LiZn2InO4 (I-42m); PET-MAD-S 1.6 (machine-learned potential) (remark: without LO-TO splitting); highest-frequency Γ mode without LO–TO splitting: 578 cm⁻¹
gurimite (barium orthovanadate); HSE06+BSE (remark: doubtful: the result may have an error that comes from the set-up or the analysis); energy of the lowest optically active exciton: 4.024 eV
AgNaSeTe2 (C2/c, No. 15); HSE06 hybrid DFT; reciprocal of the direction-averaged inverse hole effective mass: 0.451 m₀; highest Gamma-point phonon wavenumber of the calculated cell: 208.8 cm⁻¹
FrInO2 (I-42d), +2% uniaxial strain along [100]; DFT (PBEsol); calculated minimum direct energy gap: 1.640 eV
ilmenite-type ZnTiO3 (R-3); r2SCAN meta-GGA; softest optical mode frequency at q = 0 (negative if unstable): 138.1 cm⁻¹; direction-averaged optical dielectric constant: 5.316; orientationally averaged refractive index in the long-wavelength limit: 2.306; birefringence (n_e − n_o): -0.226
CdCl2 (R-3m); HSE06+D3(BJ); cell volume per atom: 24.3 Å³ per atom
Mg2V2O7 (C2/m), -1.5% biaxial strain in the (100) plane; PET-MAD-S 1.6 (machine-learned potential); cell volume per atom: 11.9 Å³ per atom [expt.: unstrained Mg2V2O7 (P-1): volume = 12.13 Å³/atom (diffraction)]
F3Li3MoSe3 (R3, No. 146); revTPSS; near-Fermi-level density of states (DOS, window half-width ≈ 0.2 eV): 0.037 states/eV per atom
GeSi2 (I4_1/amd, No. 141), +2% uniaxial strain along [100], other dimensions held; Tersoff (force field); strain energy E_s: 4.410 meV/atom; applied uniaxial stress (σ > 0 for tension): 3.354 GPa
O6PbSc2Sn (R3, No. 146), +3% biaxial strain in the (0001) plane; HSE06+BSE; refractive index at 589 nm including excitonic effects: 2.365
Ge2HfV2Zr (I4mm, No. 107); DFT-LDA; near-Fermi-level density of states (DOS, window half-width ≈ 0.2 eV): 0.558 states/eV per atom
CsF6LiZr (P312, No. 149); DFT-LDA; cell volume per atom: 17.0 Å³ per atom
AlN2Sc (P3m1, No. 156), -1% biaxial strain in the (11-20) plane; HSE06 hybrid DFT; calculated minimum direct energy gap: 4.545 eV
Hf3Rh6Zn2Ga (Immm), at 10 GPa; r2SCAN meta-GGA; softest optical mode frequency at q = 0 (negative if unstable): 91.23 cm⁻¹
LuO4Sb (C2/c, No. 15); DFT (PBEsol); Voigt–Reuss–Hill shear modulus: 81.37 GPa; Hill-averaged Young's modulus: 208.8 GPa; highest Gamma-point phonon wavenumber of the calculated cell: 718.3 cm⁻¹; Poisson's ratio from the Hill-averaged bulk and shear moduli: 0.283; speed of sound (longitudinal, polycrystalline): 5.667 km/s; speed of sound (shear waves, polycrystal): 3.116 km/s
Ga4PAsSb2 (Pmm2), -0.75% uniaxial strain along [010]; DFT (PBEsol); softest optical mode frequency at q = 0 (negative if unstable): 53.08 cm⁻¹
AlO5SSbZn2 (P1, No. 1); DFT-LDA; conduction-band effective mass: 0.22 m₀
Pd2In3 (P-3m1), +2% uniaxial strain along [11-20]; r2SCAN meta-GGA (remark: doubtful: the k-mesh, or the interpolation on it, may be too coarse; without LO-TO splitting); highest-frequency Γ mode without LO–TO splitting: 178 cm⁻¹
Mo2PtRh (Cmmm); PET-OMat-S (machine-learned potential); Voigt–Reuss–Hill shear modulus: 138.5 GPa; Hill-averaged Young's modulus: 353.7 GPa; Poisson's ratio from the Hill-averaged bulk and shear moduli: 0.277; speed of sound (longitudinal, polycrystalline): 5.764 km/s; speed of sound (shear waves, polycrystal): 3.200 km/s; θ_D^el: 429.9 K
CdSeSnTe (Pm, No. 6), on the lattice of SnZnSeTe; rVV10; calculated energy band gap: 0.00 eV
alpha-beryllium monoxide; HSE06 hybrid DFT; calculated energy band gap: 9.64 eV [expt.: band gap = 10.59 eV (ground-state structure, not zinc-blende)]
Ga3InSb4 (R3m, No. 160); CAM-B3LYP; calculated minimum direct energy gap: 2.435 eV [expt.: Ga0.75In0.25Sb (alloy, F-43m): band gap = 0.5 eV (polycrystal, 300 K, electrical and optical)]
Ca2CdIn (P4/mmm, No. 123); r2SCAN meta-GGA; calculated energy band gap: 0.00 eV
CaH4NaRb (I4mm, No. 107); DFT (PBEsol); formation energy per atom: -0.27 eV atom⁻¹
S2Se4W2Zr (P-3m1, No. 164); optB88-vdW; elastic constant C33: 44.61 GPa; elastic constant C44: 14.64 GPa; Poisson's ratio from the Hill-averaged bulk and shear moduli: 0.222
Cd3Se4Zn (R3m, No. 160), at 4 GPa; r2SCAN meta-GGA; cell volume per atom: 25.6 Å³ per atom
AgCuCdSiTe4 (I-4), -1% biaxial strain in the (110) plane; CAM-B3LYP+SOC; calculated energy band gap: 3.26 eV
wurtzite cadmium monosulfide; PET-MAD-S 1.6+D3(BJ) (machine-learned potential); cell volume per atom: 25.0 Å³ per atom [expt.: volume = 25.12 Å³/atom (diffraction)]
CdHg2Te5Zn2 (Imm2, No. 44); r2SCAN meta-GGA; cell volume per atom: 32.6 Å³ per atom
HgAl4Sb4S (R3m); mBEEF; calculated minimum direct energy gap: 0.810 eV
F6GaSc (Fm-3m, No. 225); HSE06 hybrid DFT; calculated minimum direct energy gap: 9.221 eV
IrNiW2 (Pmm2, No. 25); optB86b-vdW; near-Fermi-level density of states (DOS, window half-width ≈ 0.2 eV): 0.660 states/eV per atom; avg. Fermi velocity v_F: 4.264 10⁵ m/s